According to PBE+U, CaMnBO4 (Ccc2) has an a-axis length of 8.234 Å, a lattice parameter b of 16.16 Å and a lattice parameter c of 5.905 Å. According to LDA, Zr10SiAsSb6 (P-31m) (+2% uniaxial strain along [0001]) has an a-axis length of 8.476 Å, a lattice parameter c of 5.890 Å, a mass density of 7.911 g/cm^3, a mean NN distance of 2.805 Å, a minimum distance from Zr to its nearest neighbors of 2.653 Å and a distance from Zr to its farthest first-shell neighbor of 3.171 Å. According to PBEsol, Y3Sc4GaN8 (Pmmm) (+2% uniaxial strain along [100]) has an a-axis length of 3.329 Å, a lattice parameter b of 6.480 Å, a lattice parameter c of 9.167 Å, a mass density of 5.275 g/cm^3, a mean NN distance of 2.252 Å and a minimum distance from N to its nearest neighbors of 2.198 Å. Measurements on Rb2PtS2 (Immm) find a = 3.64, b = 7.33, c = 9.87 Å (diffraction, on the paper's own axes). According to PBE, Rb2PtS2 (Immm) has an a-axis length of 3.689 Å, a lattice parameter b of 7.376 Å, a lattice parameter c of 10.02 Å, a mass density of 5.242 g/cm^3, a mean NN distance of 2.809 Å and a minimum distance from S to its nearest neighbors of 2.394 Å. In experiments on PtSi (Pnma), a = 5.61, b = 3.6, c = 5.95 Å (powder, X-ray diffraction, on the paper's own axes). In experiments on unstrained PtSi (MnP type, Pnma), the density is 12.394 g/cm³ (X-ray density). At the PBE level, orthorhombic PtSi (Pnma) (-1.2% biaxial strain in the (001) plane) shows an a-axis length of 5.595 Å, a lattice parameter b of 3.590 Å, a lattice parameter c of 6.066 Å, a mass density of 12.16 g/cm^3, a mean NN distance of 2.438 Å and a minimum distance from Si to its nearest neighbors of 2.438 Å. At the PBEsol level, SiGe (Cm) shows an a-axis length of 17.03 Å, a lattice parameter b of 3.923 Å, a lattice parameter c of 7.842 Å, a mass density of 3.935 g/cm^3, a mean NN distance of 2.385 Å and a lattice parameter β (conventional cell) of 103.3 °. At the PBEsol level, Fe13Mn3 (P4/mmm) (biaxially strained by -0.75% in the (001) plane) shows an a-axis length of 5.536 Å, a lattice parameter c of 5.578 Å, a mass density of 8.654 g/cm^3, a mean NN distance of 2.400 Å, a minimum distance from Fe to its nearest neighbors of 2.397 Å and a distance from Fe to its farthest first-shell neighbor of 2.409 Å. According to PBEsol, Co5AgSn2 (Amm2) (5 GPa) has an a-axis length of 4.204 Å, a lattice parameter b of 5.483 Å, a lattice parameter c of 8.940 Å, a mass density of 10.31 g/cm^3, a mean NN distance of 2.506 Å and a Co-site bond length averaged over the 12 nearest neighbours of 2.628 Å. According to PBE, TiSiO4 (P2) (biaxially strained by +2% in the (010) plane) has an a-axis length of 6.043 Å, a lattice parameter b of 5.340 Å, a lattice parameter c of 9.570 Å, a mass density of 2.258 g/cm^3, a mean NN distance of 1.687 Å and a minimum distance from Si to its nearest neighbors of 1.633 Å. In experiments on ZnGa2O4 (Fd-3m), a = 8.338 Å (Rietveld refinement of powder diffraction) and the density is 6.17 g/cm³ (spinel, single crystal). At the PBE level, spinel ZnGa2O4 shows an a-axis length of 8.464 Å, a mass density of 5.890 g/cm^3 and a mean NN distance of 2.008 Å. According to r2SCAN, RuCu9Al2 (P-3m1) (10 GPa) has an a-axis length of 4.020 Å, a lattice parameter c of 9.845 Å, a mass density of 8.761 g/cm^3, a mean NN distance of 2.429 Å, a minimum distance from Cu to its nearest neighbors of 2.405 Å and a distance from Cu to its farthest first-shell neighbor of 2.848 Å. According to PBE, TiNbC2 (P4/mmm) (at 4.5 GPa) has an a-axis length of 3.108 Å, a lattice parameter c of 4.386 Å, a mass density of 6.459 g/cm^3, a mean NN distance of 2.193 Å, a minimum distance from Nb to its nearest neighbors of 2.193 Å and a distance from Nb to its farthest first-shell neighbor of 2.198 Å. At the PBEsol level, In4GaP3Sb2 (R3m) (biaxially strained by -1.5% in the (0001) plane) shows an a-axis length of 4.207 Å, a lattice parameter c of 53.37 Å, a mass density of 5.271 g/cm^3, a mean NN distance of 2.565 Å, a minimum distance from Sb to its nearest neighbors of 2.644 Å and a distance from Sb to its farthest first-shell neighbor of 2.808 Å. According to PBE+U, Ag2CdFeF7 (Imma) has an a-axis length of 7.806 Å, a lattice parameter b of 11.02 Å and a lattice parameter c of 7.911 Å. In the lab, CoPt (P4/mmm) shows a density of 15.5 g/cm³. At the PBEsol level, Bh-ordered CoPt shows an a-axis length of 2.680 Å, a lattice parameter c of 4.202 Å, a mass density of 16.13 g/cm^3, a mean NN distance of 2.609 Å, a minimum distance from Co to its nearest neighbors of 2.609 Å and a distance from Co to its farthest first-shell neighbor of 2.680 Å. According to PBE, EuPdPtAs2 (P4/nmm) (biaxially strained by -1.5% in the (001) plane) has an a-axis length of 4.420 Å, a lattice parameter c of 10.09 Å, a mass density of 10.17 g/cm^3, a mean NN distance of 2.675 Å, a minimum distance from Pd to its nearest neighbors of 2.456 Å and a distance from Pd to its farthest first-shell neighbor of 2.548 Å. According to PBEsol, HfGeSi2O8 (I-4m2) (-1% biaxial strain in the (001) plane) has an a-axis length of 6.329 Å, a lattice parameter c of 6.041 Å, a mass density of 5.973 g/cm^3, a mean NN distance of 1.702 Å, a minimum distance from Hf to its nearest neighbors of 2.032 Å and a distance from Hf to its farthest first-shell neighbor of 2.268 Å. According to PBE, Y2Ni3P5 (Ibam) has an a-axis length of 9.021 Å, a lattice parameter b of 10.90 Å and a lattice parameter c of 6.132 Å. At the rev-vdW-DF2 level, Ge2As2STe4 (R3m) (+2% biaxial strain in the (0001) plane) shows an a-axis length of 4.111 Å, a lattice parameter c of 50.22 Å, a mass density of 5.675 g/cm^3, a mean NN distance of 2.806 Å, a minimum distance from As to its nearest neighbors of 2.847 Å and a distance from As to its farthest first-shell neighbor of 3.045 Å. At the PBE level, PtNiSi2 (Pmn21) ([010] axis strained uniaxially by +1.5%) shows an a-axis length of 3.476 Å, a lattice parameter b of 5.491 Å, a lattice parameter c of 5.848 Å, a mass density of 9.222 g/cm^3, a mean NN distance of 2.369 Å and a minimum distance from Ni to its nearest neighbors of 2.367 Å. At the PBEsol level, LaLuO3 (R-3c) (8 GPa) shows an a-axis length of 5.872 Å, a lattice parameter c of 13.86 Å, a mass density of 8.713 g/cm^3, a mean NN distance of 2.178 Å, a minimum distance from La to its nearest neighbors of 2.287 Å and a distance from La to its farthest first-shell neighbor of 2.287 Å. At the PBEsol level, CoPd3Si4 (Pm) (biaxially strained by +1.2% in the (001) plane) shows an a-axis length of 5.533 Å, a lattice parameter b of 3.381 Å, a lattice parameter c of 5.930 Å, a mass density of 7.342 g/cm^3, a mean NN distance of 2.354 Å and a minimum distance from Si to its nearest neighbors of 2.304 Å. According to PBEsol, CuPt-ordered InGaAs2 (R3m) has an a-axis length of 4.155 Å, a lattice parameter c of 20.43 Å, a mass density of 5.454 g/cm^3, a mean NN distance of 2.499 Å, a minimum distance from As to its nearest neighbors of 2.447 Å and a distance from As to its farthest first-shell neighbor of 2.634 Å. At the r2SCAN level, KSrNbBiO6 (F-43m) shows an a-axis length of 8.348 Å, a mass density of 5.989 g/cm^3 and a mean NN distance of 2.194 Å. According to PBEsol, Ti2Ga2SnGe (P4mm) has an a-axis length of 4.035 Å, a lattice parameter c of 6.483 Å, a mass density of 6.711 g/cm^3, a mean NN distance of 2.648 Å, a minimum distance from Sn to its nearest neighbors of 2.603 Å and a distance from Sn to its farthest first-shell neighbor of 2.871 Å. At the PBE+U level, Gd9Nb4As (P63/mmc) shows an a-axis length of 9.659 Å and a lattice parameter c of 9.643 Å. According to rev-vdW-DF2, SbFeO3 (P4mm) has an a-axis length of 3.653 Å, a lattice parameter c of 4.782 Å, a mass density of 5.869 g/cm^3 and a mean NN distance of 1.967 Å. Experimentally, HfN (Fm-3m) has a density of 14 g/cm³. At the PBEsol level, HfN (P63/mmc) shows an a-axis length of 3.119 Å, a lattice parameter c of 5.382 Å, a mass density of 14.10 g/cm^3 and a mean NN distance of 2.248 Å. According to PBEsol, Ga3AlO6 (Cm) (-1.6% biaxial strain in the (001) plane) has an a-axis length of 12.00 Å, a lattice parameter b of 2.976 Å, a lattice parameter c of 5.827 Å, a mass density of 5.450 g/cm^3, a mean NN distance of 1.829 Å and a minimum distance from Ga to its nearest neighbors of 1.817 Å. According to PBE+U, GdPt2Ga2 (P4/nmm) has an a-axis length of 4.152 Å and a lattice parameter c of 10.99 Å. At the PBE+U level, Ba4Fe6ReO16 (C2) shows an a-axis length of 14.37 Å, a lattice parameter b of 10.29 Å, a lattice parameter c of 10.07 Å and a lattice parameter β (conventional cell) of 134.4 °. Experimentally, CdS (P63mc) has a = 4.135, c = 6.712 Å (wurtzite, 298 K, X-ray diffraction) and a density of 4.83 g/cm³ (wurtzite). According to PBE+D3(BJ), greenockite (CdS) has an a-axis length of 4.135 Å, a lattice parameter c of 6.739 Å, a mass density of 4.808 g/cm^3, a mean NN distance of 2.529 Å and a shortest Cd nearest-neighbor distance of 2.529 Å.